Simulation summary

When La2AuZnSi2 in P-6m2 is calculated with r2SCAN meta-GGA (remark: doubtful: two programs disagree under PBEsol), the Drude plasma frequency for light polarized along c is 1.110 eV.

When Lu2Zr2O7 pyrochlore is calculated with DFT (PBEsol) (remark: without LO-TO splitting), the top zone-centre optical mode is 774 cm^-1.

When MgIrGa in I4mm ((001) biaxial strain, ε = -1%) is calculated with vdW-DF3-opt2, the average volume per atom is 15.1 Å3/atom.

When ordered BaMg0.5Cd0.5ZnSe3 in C2/m ((010) biaxial strain, ε = -1.6%) is calculated with r2SCAN meta-GGA, the low-frequency dielectric constant is 15.0.

When CsKAg2ZrS4 in P2 is calculated with DFT-LDA (remark: doubtful), the harmonic mean of the directional hole effective masses is 0.777 mₑ.

We ran DFT (PBEsol) on ordered Ta0.5Nb0.5OI2 in Cm (remark: doubtful) and found that its harmonic mean of the directional hole effective masses is 1.520 mₑ.

When Al3NiPt4 in I4/mmm is calculated with DFT (PBEsol), the average volume per atom is 13.8 Å3/atom.

We ran DFT (PBEsol) on ordered Mg0.25Cd0.5Hg0.25Se in I-42m ((001) biaxial strain, ε = -1.2%) and found that its average volume per atom is 27.6 Å3/atom.

We ran rev-vdW-DF2 on rock-salt scandium monosulfide in Fm-3m (uniaxial strain ε = -1.5% along [001]) and found that its frequency of the lowest Γ-point optical mode (negative values denote imaginary frequencies) is 314.8 cm^-1.

When BaTiN2 in I-42d is calculated with r2SCAN meta-GGA, the frequency of the lowest Γ-point optical mode (negative values denote imaginary frequencies) is 86.10 cm^-1, the ε_∞ (isotropic average) is 6.963, the mean long-wavelength refractive index is 2.639 and the birefringence (n_e − n_o) is -0.129.

When Cu2ZnPbS2Se2 in Fmm2 is calculated with DFT (PBEsol) (remark: without LO-TO splitting), the top zone-centre optical mode is 295 cm^-1.

When Co5Al2In in I4/mmm is calculated with MACE-MPA-0 (machine-learned potential), the E_f is -0.13 eV/atom.

We ran HSE12 on L10 MnRh in P4/mmm and found that its average volume per atom is 14.7 Å3/atom. Experimentally, it has a volume of 13.75 Å³/atom (diffraction).

When Sr2SnSi2 in P2/m is calculated with r2SCAN meta-GGA, the electronic DOS in a window of about ±0.4 eV centered on the Fermi energy is 0.363 states/eV per atom and the highest phonon frequency at q = 0 for the cell used in the calculation is 430.0 cm^-1.

We ran r2SCAN meta-GGA on In2AlN3 in P-3m1 ((0001) biaxial strain, ε = +1.6%) and found that its frequency of the lowest Γ-point optical mode (negative values denote imaginary frequencies) is 112.7 cm^-1, its mean phonon thermal conductivity κ_ph at a temperature of 300 K is 4.797 W/m-K, its lattice thermal conductivity κ_⊥ (normal to c) at 300 K is 4.314 W/m-K, its c-axis component of the lattice thermal conductivity tensor at 300 K is 5.763 W/m-K and its average κ_L at 300 K (isotopically pure) is 4.799 W/m-K.

We ran HISS on ordered MoS1.25Se0.75 in P3m1 and found that its computed energy band gap is 0.60 eV.

We ran r2SCAN meta-GGA on MgTaCu2 in P4/mmm and found that its crystallographic density D_x is 9.278 g/cm³, its mean nearest-neighbor separation is 2.712 Å, its unit-cell parameter a is 2.879 Å, its lattice constant c is 7.174 Å and its average Cu-site bond length (12 nearest neighbors) is 2.769 Å.

We ran r2SCAN meta-GGA on K2PtS2 in Immm (+1% biaxial strain in the (010) plane) and found that its E_strain is 1.488 meV per atom and its average of the two in-plane principal stresses (tension taken as positive) is 0.978 GPa.

When CsAsS2 in R-3m is calculated with r2SCAN meta-GGA, the E_f is -0.55 eV/atom.

We ran r²SCAN+SOC on FeCo2Ga in Fm-3m and found that its total magnetic moment per atom is 1.29 μB per atom. In experiments on it, the saturation moment per atom is 1.292 μB.

When CdSn3Se4 in P4/mmm is calculated with PET-OMat-S (machine-learned potential) (remark: without LO-TO splitting), the top zone-centre optical mode is 140 cm^-1.

We ran HSE06 hybrid DFT on Ti2AlAg in P4/mmm (remark: doubtful: a missing or small moment may come from starting with too little spin, or none) and found that its electronic DOS in a window of about ±0.2 eV centered on the Fermi energy is 0.828 states/eV per atom and its average Fermi velocity is 3.898 10⁵ m/s.

When Mg3CdZn2O6 in P3m1 is calculated with r2SCAN meta-GGA, the harmonic mean of the directional hole effective masses is 0.952 mₑ.

We ran HSE06 hybrid DFT on Hf2LiGa in Fm-3m (remark: doubtful: it includes the strain energy of another functional's geometry) and found that its E_f is -0.15 eV/atom.